Simulation summary

According to vdW-DF2, Pb2NiN2 [I4/mmm] (at 4 GPa) has a volume per atom of 19.0 Å3/atom.
According to r2SCAN, Zn2SSe [P3m1] (-1.6% biaxial strain in the (0001) plane) has a volume per atom of 20.6 Å3/atom.
At the PBE level, TiTaO4 (titanium tantalum oxide) [I-4m2] (at 12 GPa) shows a volume per atom of 11.3 Å3/atom.
According to SevenNet-l3i5 (machine-learned potential), BaLaSn2O6 (barium lanthanum tin oxide) [R32] has a volume per atom of 15.0 Å3/atom.
According to r2SCAN+rVV10, PdN6H12O4 [C2/m] (+1.2% biaxial strain in the (001) plane) has a volume per atom of 8.7 Å3/atom.
According to PET-OMat-S (machine-learned potential), InGaNSb [R3m] has a volume per atom of 22.4 Å3/atom.
According to PET-OMat-S (machine-learned potential), intermetallic MgAgCd2 [Fm-3m] has a volume per atom of 20.1 Å3/atom.
When CuBiS2 (Pnma) at ambient pressure is measured, the volume is 21.85 Å³/atom (diffraction). According to PET-MAD-S 1.6 (machine-learned potential), CuBiS2 (copper bismuth sulfide) [P3m1] (at 4 GPa) has a volume per atom of 21.9 Å3/atom.